## WV<sub>4</sub> [R-3m], at 4.5 GPa
PBEsol+DMFT results
largest lasting moment of a d shell in the paramagnet: 0.303 μB
largest instantaneous moment of a d shell: 1.892 μB
mass enhancement of the quasiparticles: 1.274

## Cu<sub>2</sub>PbSr<sub>3</sub>O<sub>6</sub> [P-1], P-1 order with 39% unlike pairs
PBEsol results
density: 6.690 g/cm³
mean distance to the nearest neighbour: 2.121 Å
lattice constant a: 6.805 Å
lattice constant b: 6.992 Å
lattice constant c: 7.837 Å

## Al<sub>2</sub>Mg<sub>2</sub>Se<sub>5</sub> [P-3m1], at 1 GPa
HSE06+D3 results
computed band gap: 2.28 eV

## Bi<sub>2</sub>GeN<sub>2</sub>O<sub>2</sub> [P-3m1]
PBEsol results
hole mass (harmonic mean over directions): 0.984 m_e
median energy of the optical transitions: 4.078 eV

## Ga4Al4TeSe7 [P3m1]
LDA results
computed band gap: 0.70 eV

## Ag<sub>2</sub>SrTe<sub>2</sub> [C2/c]
r²SCAN results
volume: 31.3 Å³ per atom

## Au<sub>3</sub>Sr<sub>4</sub>Sb [I4/mmm], -1% biaxial strain in the (001) plane
BLYP results
density of states within about 0.2 eV of the Fermi level: 0.585 states/eV per atom

## Mn<sub>4</sub>TiSc [F-43m], spins parallel
MS-PBEl results
net magnetic moment: 0.46 μB per atom

## NiAs-type BaO [P63/mmc]
HSE06 results
lattice constant a: 3.781 Å
lattice constant c: 6.593 Å
density: 6.239 g/cm³
mean distance to the nearest neighbour: 2.735 Å
shortest distance from Ba to its first shell of neighbours: 2.735 Å
longest distance from Ba to its first shell of neighbours: 2.735 Å
measured: BaO (rock salt, Fm-3m): density = 5.992 g/cm³ (298 K, X-ray density)

## Cr<sub>2</sub>Sr<sub>3</sub>O<sub>8</sub> [R-3m], +0.75% uniaxial strain along [0001]
r²SCAN results
net magnetic moment: 0.15 μB per atom
measured: unstrained Cr2Sr3O8 (monoclinic, orbitally ordered, C2/c): saturation moment per atom = 0.1515 μB (single crystal, in a saturating field, 1.5 K, pulsed high-field magnetisation)

## HgCaAs [C2/m]
r²SCAN results
bulk modulus: 50 GPa

## Ru<sub>6</sub>BSi<sub>2</sub> [P-62m]
PET-OMat-S (machine-learned potential) results
lowest optical phonon at the zone centre (negative if imaginary): 69.44 cm⁻¹

## Ta5W4Ru [P4/mmm]
N12 results
formation energy: -0.16 eV per atom

## TiSHI [R3m]
RPA@r²SCAN results
formation energy: -0.87 eV per atom

## CrMnF<sub>6</sub> [R-3], on the lattice of CdCrF6
HSE06 results
largest spin moment on one atom: 3.757 μB

## Fe<sub>3</sub>B<sub>2</sub> [P4/mbm], at 3 GPa
r²SCAN results
net magnetic moment: 1.35 μB per atom

## TaW5Ti [Fmm2]
EAM (force field) results
lowest optical phonon at the zone centre (negative if imaginary): 37.84 cm⁻¹

## α-O [C2/m], at 1.5 GPa
rVV10 results
volume: 14.6 Å³ per atom

## Cr4BC [P4/mbm]
r²SCAN results
formation energy: -0.02 eV per atom

## AlB<sub>4</sub>P<sub>5</sub> [R3m]
r²SCAN results
density: 2.829 g/cm³
mean distance to the nearest neighbour: 1.996 Å
lattice constant a: 3.315 Å
lattice constant c: 41.65 Å
mean distance from the Al site to its 4 nearest neighbours: 2.251 Å

## Nb<sub>3</sub>TiC<sub>4</sub> [Pmm2]
r²SCAN+D3(BJ)-ATM results
density of states within about 0.2 eV of the Fermi level: 0.436 states/eV per atom

## HgZnSSe [P3m1]
PBEsol results
volume: 23.9 Å³ per atom

## Mn5Al6 [Immm]
r²SCAN results
bulk modulus: 100 GPa

## Pt<sub>2</sub>K<sub>2</sub>RbCsTe<sub>4</sub> [C2], -1% biaxial strain in the (010) plane
optB88-vdW results
computed band gap: 0.89 eV